HfZr4C2O3 (R-3m)
functional: SevenNet-0 (machine-learned potential)
formation energy per atom: -1.86 eV atom⁻¹

SiO2 (P212121)
functional: DFT-PBE
calculated energy gap: 5.53 eV
measured: SiO2 (amorphous): band gap 8.9 eV (approximate)

hafnium titanium niobium silicide (HfTi2NbSi4) (Pmmm)
functional: DFT-r2SCAN
longest Nb–X distance (X = first-shell neighbor): 2.921 Å

ordered Sn0.25Ge0.25Si0.5O2 (Imm2), ε_[010] = +1%, uniaxial
functional: optB88-vdW
mean atomic volume: 9.7 A^3/atom

scandium zinc germanide (ScZn2Ge) (P4/mmm)
functional: SevenNet-0 (machine-learned potential)
formation energy per atom: -0.45 eV atom⁻¹

beta-Ga2O3, ε_[010] = +1%, uniaxial
functional: SevenNet-0+D3(BJ) (machine-learned potential)
E(ε) − E(0): 0.734 meV atom⁻¹
applied uniaxial stress (σ > 0 for tension): 2.175 GPa

bixbyite In2O3
functional: SevenNet-l3i5+D3(BJ) (machine-learned potential)
mean atomic volume: 13.4 A^3/atom
measured: volume 12.94 Å³/atom (diffraction)

Ba2CaWO6 (I4/m)
functional: DFT-PBEsol
low-frequency dielectric constant: 26.5

ordered Hf0.5Ti0.5N (P4/mmm), +3% (001) biaxial strain
functional: DFT-PBEsol
(001) out-of-plane strain: -1.161 %

ordered Cd0.125Zn0.875S (P3m1), shear strain of +1.8% between the [0001] and [1-100] directions
functional: DFT-r2SCAN
lowest Γ-point phonon frequency excluding acoustic modes (imaginary reported as negative): 28.87 cm⁻¹
orientationally averaged electronic relative permittivity εr,∞: 5.457
long-wavelength index of refraction (isotropic average): 2.336

niobium oxide (NbO2) (I4_1/a)
functional: revTPSS
remark: doubtful: it includes the strain energy of another functional's geometry
energy difference ΔE with respect to the C2/m phase: -39.92 meV atom⁻¹

platinum palladium cobalt silicide (PtPdCo2Si4) (Pm)
functional: MACE-MPA-0 (machine-learned potential)
mean atomic volume: 13.3 A^3/atom